LiGaO2 in I-42d, no. 122, temperature: 300
functional: Boltzmann equation in PET-MAD, on a structure that the potential relaxed and DFT didn't
average lattice thermal conductivity at 300 K from the Boltzmann transport equation with a machine-learned potential: 21.29 W m-1 K-1
largest principal value of the lattice thermal conductivity tensor at 300 K (machine learning interatomic potential, phonon BTE): 26.56 W m-1 K-1
κ_L along the lowest-κ direction at 300 K (MLIP, BTE): 18.66 W m-1 K-1
κ_ph anisotropy ratio (max/min, 300 K, MLFF + BTE): 1.42
average isotopically pure lattice thermal conductivity at 300 K (BTE, machine-learning potential): 21.81 W m-1 K-1
mean relative phonon linewidth at 300 K (BTE, machine-learning potential): 0.86 %
experiment: LiGaO2 (Pna21): thermal conductivity = 17 W/(m K) (single crystal, 295 K, 3-omega)

Cs2Te in P-3m1, no. 164
functional: HSE06+D3
computed VBM–CBM gap: 2.42 eV
experiment: Cs2Te (Pnma): band gap = 3.3 eV

Mg2W3O8 in P213, no. 198
functional: r2SCAN
density: 7.87 g/cm3
decomposition energy (negative if stable): 147 meV/atom
cohesive energy per atom: 6.15 eV/atom

delta-TaON, temperature: 300
functional: Boltzmann equation in PET-MAD, on a structure that the potential relaxed and DFT didn't
average lattice thermal conductivity at 300 K from the Boltzmann transport equation with a machine-learned potential: 7.97 W m-1 K-1
largest principal value of the lattice thermal conductivity tensor at 300 K (machine learning interatomic potential, phonon BTE): 10.42 W m-1 K-1
κ_L along the lowest-κ direction at 300 K (MLIP, BTE): 3.05 W m-1 K-1
κ_ph anisotropy ratio (max/min, 300 K, MLFF + BTE): 3.41
average isotopically pure lattice thermal conductivity at 300 K (BTE, machine-learning potential): 7.97 W m-1 K-1
mean relative phonon linewidth at 300 K (BTE, machine-learning potential): 3.57 %

NiMn2N3 in Immm
functional: r2SCAN
computed VBM–CBM gap: 0.00 eV

BaNiO2 in Cmcm, no. 63
functional: r²SCAN+U
density: 6.03 g/cm3
decomposition energy (negative if stable): 22 meV/atom

Sc2SiS in I41/amd, no. 141, spin-orbit: if heavy
functional: phonons alone in r²SCAN, at 300 K
phonon contribution to the electrical resistivity at 300 K: 23.29 μΩ-cm
r2SCAN electron mean free path at 300 K, including any spin-orbit correction: 18.3 nm

Cu2ZnTiTe4 in P31, no. 144
functional: r2SCAN
computed VBM–CBM gap: 1.31 eV

PbBi6O12 in P-1, no. 2, (-111)-oriented surface
functional: r2SCAN
surface energy γ: 0.16 J/m^2

B2AsP in I-42d
functional: HSEsol
ΔH_f: -0.32 eV/atom

Ag6Zn3Si5Te12 in R3
functional: r²SCAN with the gap of HSE06, with independent particles
highest principal refractive index n_max (1550 nm): 3.23

NaW(O2)F5 in Fmm2, no. 42, (110)-oriented surface
functional: r²SCAN+U+rVV10
remark: perhaps lowered by a distortion
surface energy γ: 0.17 J/m^2